First-principles data

Formula; Symmetry; Case; experiment; Method; Remark; Atomic volume [Å3/atom]
monoclinic ordered Ga0.4Al0.6N; C2/m, #12; -; -; hybrid DFT (HSE06); -; 8.7
rhombohedral LaCu2Ga; R-3m, #166; -; -; DFT (r2SCAN); -; 19.5
orthorhombic ScGa2N3; Amm2, #38; -; -; DFT-PBEsol; -; 11.7
TlMnF3; Pm-3m; -; -; DFT-PBEsol; -; 14.9
hexagonal Te2Se; P63mc, #186; relaxed from P63mc; -; rev-vdW-DF2; -; 30.0
tetragonal TiMnAu6; P4/mmm, #123; -; -; DFT-PBEsol; -; 16.7
CaIrO3-type manganic oxide; -; -; Mn2O3 (Ia-3): volume = 10.48 Å³/atom (diffraction); PET-OMat-S (machine-learned potential); -; 10.0
UFe3B2; P6/mmm; -; volume = 11.04 Å³/atom (diffraction); SCAN+rVV10; -; 10.2
cubic Si3Sb4; P-43m, #215; -; -; DFT (r2SCAN); -; 28.1
tetragonal TiTa3Nb2Ru6; P4mm, #99; -; -; optB88-vdW; -; 15.9
tetragonal Pt10AlGaAs2; I4/mmm, #139; -; -; BEEF-vdW; -; 16.3
CaAlCuS3; Cmcm; -; -; BEEF-vdW; -; 18.3
monoclinic Se2Cl; C2/m, #12; -; -; SevenNet-l3i5+D3(BJ) (machine-learned potential); -; 23.5
monoclinic In6AlAs2Bi5; Cm, #8; -; -; SevenNet-0 (machine-learned potential); -; 35.8
orthorhombic ordered Zr0.75Ti0.25Se2; Cmmm, #65; uniaxial [010] strain of -1.5%; -; DFT-PBEsol; -; 24.7
cubic MnCo7; Fm-3m, #225; biaxially strained by -1% in the (110) plane; -; MEAM (force field); -; 11.0
tetragonal Nb2MnFeIr2Al2; P-4m2, #115; -; -; hybrid DFT (HSE06); doubtful: the cell isn't fully relaxed; 14.1
NbW2S5Te; Cm; -; -; rev-vdW-DF2; -; 19.7
trigonal Nb3Si5C8; P3m1, #156; uniaxial [1-100] strain of -1.2%; -; SevenNet-0 (machine-learned potential); -; 11.7
trigonal Al5InP2As4; P3m1, #156; uniaxial [1-100] strain of +1%; -; PET-OMAD-S (machine-learned potential); -; 22.9
rhombohedral Ta4WSe10; R3m, #160; -; -; rVV10; -; 22.5
stannite Cu2CdGeSe4; I-42m; -; -; DFT-PBEsol; -; 22.6
monoclinic C14H8Se2; P21/c, #14; biaxially strained by +1% in the (100) plane; unstrained C14H8Se2 (P21/c): volume = 12.07 Å³/atom (298 K, diffraction); PET-OMAD-S+D3(BJ) (machine-learned potential); -; 11.1
trigonal PbMg5Se4Te2; P3m1, #156; -; -; SG4; -; 30.2
Au3Ag; Pmm2; -; -; DFT (r2SCAN); -; 17.5
trigonal Sc2Au4Cd3; P-3m1, #164; -; -; hybrid DFT (HSE06); -; 19.3
tetragonal Ni9GeSb2; P4/mmm, #123; uniaxial [001] strain of -2%; -; DFT-PBEsol; -; 11.9
monoclinic HfVO4; C2/m, #12; biaxially strained by +2.4% in the (001) plane; -; DFT (r2SCAN); -; 13.4
tetragonal Ba2Y2Sn2O; I4/mmm, #139; -; -; MACE-MPA-0 (machine-learned potential); -; 30.6
monoclinic HfZr2S3Te3; Cm, #8; biaxially strained by +2.4% in the (001) plane; -; r2SCAN+D3(BJ); -; 27.9
tetragonal Cr8Co; I4/mmm, #139; uniaxial [100] strain of +2.4%; -; MEAM (force field); -; 11.9
TiSe5; Cmcm; +1.2% biaxial strain in the (010) plane; -; rev-vdW-DF2; -; 24.7